## TaNbTiVSe<sub>8</sub> (P-1)
r2SCAN meta-GGA results
remark: doubtful: it includes the strain energy of another functional's geometry
excess enthalpy over a mechanical mixture of C2/m Nb<sub>2</sub>TiVSe<sub>8</sub> and C2/m Ta<sub>2</sub>TiVSe<sub>8</sub>: -0.089 meV per atom

## MgZnO<sub>2</sub> (Cmmm)
PBE+D3(BJ) results
formation energy from the elements: -2.0 eV atom⁻¹

## (100)-oriented HfZrSi<sub>2</sub> surface (Pmn2<sub>1</sub>), 5.6 Å film
PET-OMAD-S (machine-learned potential) results
surface energy σ: 2.0 J m-2

## FeCoNi (I4mm)
r2SCAN meta-GGA results
remark: doubtful: it includes the strain energy of another functional's geometry
formation energy from the elements: 0.0 eV atom⁻¹

## GeBi<sub>2</sub>Te<sub>4</sub> (R-3m)
r2SCAN+rVV10 results
calculated lowest direct band-gap energy E<sub>dir</sub>: 0.706 eV
experimental value: band gap = 0.2 eV

## (11-20)-oriented SrCa<sub>3</sub>O<sub>4</sub> surface (R-3m), 6.9 Å film
DFT (PBE) results
electron affinity χ: 1.2 eV

## ZrSe3 (P21/m), sheet, 2 layers
PBE+D3(BJ) results
cleaving energy: 0.4 J m-2

## InAl2BP4 (P3m1), (11-20) surface, 7.5 Å film
DFT-LDA results
electron affinity χ: 4.1 eV

## Lu<sub>2</sub>Si<sub>4</sub>TaNbO<sub>16</sub> (P-4m2)
MACE-MPA-0 (machine-learned potential) results
bulk modulus: 203 GPa

## HfSSe (P3m1), substitutional phosphorus on the sulfur site, under +1.5% of biaxial strain in the (0001) plane, 1 in 9
PBE+D3(BJ) results
length of lattice vector a: 3.715 Å
unit-cell parameter c: 5.818 Å
average nearest-neighbor distance at the 3-coordinate dopant site: 2.554 Å
relative change in volume per atom: -1.412 %

## magnesium metasilicate, (100)-oriented slab, about 10 Å thick (on the ordered crystal's own axes), with Sn for the outermost Si
DFT (PBE) results
electron affinity χ: 4.0 eV

## Ga<sub>4</sub>N<sub>3</sub>As (Pmm2)
r2SCAN meta-GGA results
calculated E<sub>g</sub>: 0.0 eV

## (111)-oriented Al<sub>2</sub>Ti surface (Fm-3m), 14.2 Å film
DFT (PBEsol) results
remark: doubtful: the cells may differ in a second way, such as a distortion that only some of them made, so their differences needn't come from the stated change
electron work function: 3.4 eV

## (11-20)-oriented MgPbSSe surface (R3m), 4.0 Å film
HSE06 hybrid DFT results
calculated lowest direct band-gap energy E<sub>dir</sub>: 3.474 eV

## Ag<sub>4</sub>Bi<sub>4</sub>Se<sub>7</sub>S (R3m), neutral native silver interstitial, 32-atom cell
DFT (PBEsol) results
largest host-atom relaxation distance: 2.225 Å

## karrooite (magnesium dititanate), (001) face, 10.1 Å film
vdW-DF2 results
remark: doubtful: it includes the strain energy of another functional's geometry
surface energy σ: 1.2 J m-2

## (11-20)-oriented LuCuS<sub>2</sub> surface (P3m1), 5.7 Å film
DFT (PBE) results
ionization energy: 4.5 eV

## NaBeSb (P63/mmc), neutral Sb vacancy, under -1.6% of biaxial strain in the (0001) plane, 24-atom cell
LDA (VWN) results
remark: doubtful
total magnetic moment per cell: 0.000 μ_B
largest local magnetic moment (spin contribution): 0.000 μ_B

## (11-20)-oriented zinc silicon nitride surface (R3m), 6.1 Å film
HSE06@PBE results
ionization energy: 6.7 eV

## WMoSe<sub>4</sub> (P-3m1), substitutional bismuth on the selenium site (site 2 of 4), 12.5% Bi
PBE+D3(BJ) results
length of lattice vector a: 3.278 Å
unit-cell parameter c: 26.31 Å
average nearest-neighbor distance at the 3-coordinate dopant site: 2.957 Å
relative change in volume per atom: 3.065 %

## (11-20)-oriented cadmium metagermanate surface (R-3c), 5.3 Å film
rev-vdW-DF2 results
ionization energy: 6.4 eV

## magnesia, (001)-oriented slab, about 10 Å thick, with Ge for the outermost Mg
DFT (PBEsol) results
average nearest-neighbour interatomic distance: 2.070 Å
distance between the outermost atomic planes: 9.115 Å
substituent–host NN distance in the slab: 2.160 Å

## (111)-oriented Cu3Au-type ZrIr<sub>3</sub> surface, 9.2 Å film
BLYP results
electron work function: 4.1 eV

## MnGe (P213)
DFT (PBEsol) results
net magnetization: 0.9 Bohr magnetons per atom
experimental value: saturation moment per atom = 0.95 μB (B20, in a saturating field, 5 K, approximate; field-induced technical saturation above about 13 T, helimagnet, magnetization curves)